DFT results

Compound  Space group  System  Theory  Remark  Result  measured
Au3Zn  Pm-3m, #221  -  DFT-PBE  -  density of states within about 0.2 eV of the Fermi level 0.325 states/eV per atom; mean Fermi velocity 10.02 10⁵ m/s  -
ordered W0.5Mo0.5Te2  -  nanosheet  DFT (LDA)  -  density of states within about 0.2 eV of the Fermi level 0.166 states/eV per atom  -
B2 CuSc  Pm-3m  -  DFT-PBE  -  density of states within about 0.2 eV of the Fermi level 0.701 states/eV per atom; mean Fermi velocity 4.818 10⁵ m/s; shear modulus (Hill average) 40.71 GPa; Young's modulus (Hill average) 105.8 GPa; elastic constant C11 130.9 GPa; elastic constant C12 66.71 GPa  -
rock-salt AgF  -  -  DFT (r2SCAN)  -  density of states within about 0.2 eV of the Fermi level 0.506 states/eV per atom; mean Fermi velocity 1.534 10⁵ m/s  -
RbLi2CuS2  P-6m2, #187  -  DFT-PBE  doubtful  density of states within about 0.2 eV of the Fermi level 0.049 states/eV per atom  -
PdMnSb  F-43m  on the lattice of NiMnSb  r²SCAN+rVV10  -  density of states within about 0.2 eV of the Fermi level 0.239 states/eV per atom; mean Fermi velocity 9.254 10⁵ m/s; spin polarisation near the Fermi level 53.56 %; largest spin moment on one atom 3.968 μB  unstrained PdMnSb (F-43m): ordered moment 3.95 μB (for Mn, XMCD sum rules)
VHfTaSe6  P3m1  -  PBE+D3(BJ)  -  density of states within about 0.2 eV of the Fermi level 0.459 states/eV per atom; spin polarisation near the Fermi level 34.46 %; largest spin moment on one atom 1.197 μB  -
Ni  -  -  DFT-PBEsol  -  density of states within about 0.2 eV of the Fermi level 1.616 states/eV per atom; mean Fermi velocity 2.942 10⁵ m/s; spin polarisation near the Fermi level -79.19 %; largest spin moment on one atom 0.709 μB  ordered moment 0.6 μB (fcc, for Ni, 0 K, neutron diffraction)
RuIr3Ni2Si3  P3m1, #156  [0001] axis strained uniaxially by -3%  DFT (LDA)  -  density of states within about 0.2 eV of the Fermi level 0.692 states/eV per atom  -
Pd4Ni2Ge3  Amm2, #38  -  DFT-PBE  -  density of states within about 0.2 eV of the Fermi level 0.340 states/eV per atom  -
Cu3Sn  P63/mmc, #194  -  revPBE  -  density of states within about 0.2 eV of the Fermi level 0.251 states/eV per atom  -
Li4AgInSi2  R-3m, #166  -  DFT-PBE  -  density of states within about 0.2 eV of the Fermi level 0.314 states/eV per atom  -
NaLaHf2Te6  Amm2, #38  -  LAK  -  density of states within about 0.2 eV of the Fermi level 0.069 states/eV per atom  -
InSb  Pmmn, #59  -  DFT-PBE  -  density of states within about 0.2 eV of the Fermi level 0.612 states/eV per atom; mean Fermi velocity 7.973 10⁵ m/s  -
Ir  -  -  PBE+SOC  -  density of states within about 0.2 eV of the Fermi level 0.955 states/eV per atom; mean Fermi velocity 7.124 10⁵ m/s  -
CrSbI  P-6m2  on the lattice of WSbI  DFT (r2SCAN)  -  density of states within about 0.2 eV of the Fermi level 0.502 states/eV per atom; spin polarisation near the Fermi level 37.03 %; largest spin moment on one atom 3.684 μB  -
GaAl  Cm  +6.75% shear strain between [001] and [010]  DFT-PBEsol  -  density of states within about 0.2 eV of the Fermi level 0.381 states/eV per atom; energy relative to the unstrained cell 5.438 meV/atom; shear stress 1.331 GPa  -
antiperovskite Cr3GaN  -  (001)-plane biaxial strain: -1.2%  DFT-PBEsol  -  density of states within about 0.2 eV of the Fermi level 0.963 states/eV per atom; energy relative to the unstrained cell 6.268 meV/atom; mean in-plane stress, positive in tension -7.664 GPa  -
rock-salt LaAs  Fm-3m  -0.5% uniaxial strain along [111]  revPBE+D3(BJ)  doubtful  density of states within about 0.2 eV of the Fermi level 0.115 states/eV per atom  -
ordered Sn0.375Ge0.375Si0.25  P3m1, #156  -  r²SCAN+rVV10+SOC  doubtful  density of states within about 0.2 eV of the Fermi level 0.025 states/eV per atom  -
Cu2Cd2N  P4/mmm  -  DFT-PBE  -  density of states within about 0.2 eV of the Fermi level 0.367 states/eV per atom  -
Mn  Im-3m  -  DFT-PBEsol  not the ground state  density of states within about 0.2 eV of the Fermi level 2.069 states/eV per atom; mean Fermi velocity 2.666 10⁵ m/s; spin polarisation near the Fermi level 46.53 %; largest spin moment on one atom 0.754 μB  Mn (I-43m): ordered moment 1.7 μB (for Mn)
NaCl-type InTe  -  [001] axis strained uniaxially by -3%  PW91  -  density of states within about 0.2 eV of the Fermi level 0.500 states/eV per atom; mean Fermi velocity 8.895 10⁵ m/s  -
B2 RuTi  -  -  DFT (LDA)  -  density of states within about 0.2 eV of the Fermi level 0.277 states/eV per atom; mean Fermi velocity 6.853 10⁵ m/s; shear modulus (Hill average) 118.9 GPa; Young's modulus (Hill average) 307.7 GPa; elastic constant C11 470.6 GPa; elastic constant C12 137.7 GPa  -
CoPdGe  P4/nmm  -  DFT (LDA)  -  density of states within about 0.2 eV of the Fermi level 1.034 states/eV per atom; spin polarisation near the Fermi level -45.04 %; largest spin moment on one atom 0.395 μB  -
MnCoGe  P63/mmc, #194  -  optB86b-vdW  -  density of states within about 0.2 eV of the Fermi level 0.805 states/eV per atom; spin polarisation near the Fermi level -11.49 %; largest spin moment on one atom 2.481 μB  ordered moment 2.4 μB (hexagonal Ni2In-type, for Mn, NMR)
PtAgCuAl  F-43m, #216  -  DFT-PBE  -  density of states within about 0.2 eV of the Fermi level 0.322 states/eV per atom; mean Fermi velocity 10.59 10⁵ m/s  -
Co2Ni2GeSi3  Pm, #6  constrained to the Pt2Ni2GeSi3 lattice  DFT (r2SCAN)  -  density of states within about 0.2 eV of the Fermi level 0.347 states/eV per atom  -
Ru6Ge2Si  P-6  -  SCAN  -  density of states within about 0.2 eV of the Fermi level 0.656 states/eV per atom  -
PtPd2Ni3Si3  Pm, #6  biaxially strained by +2% in the (001) plane, cell otherwise fixed  optB88-vdW  -  density of states within about 0.2 eV of the Fermi level 0.265 states/eV per atom; energy relative to the unstrained cell 11.48 meV/atom; mean in-plane stress, positive in tension 6.448 GPa  -
Fe2AlB2 MAB phase  -  -  DFT (r2SCAN)  -  density of states within about 0.2 eV of the Fermi level 0.164 states/eV per atom; spin polarisation near the Fermi level 42.87 %; largest spin moment on one atom 1.584 μB  ordered moment 1.4 μB (orthorhombic AlFe2B2 type, for Fe, neutron powder diffraction)
SrAl2SnO6  P4/mmm, #123  -  DFT-PBEsol  -  density of states within about 0.2 eV of the Fermi level 0.230 states/eV per atom  -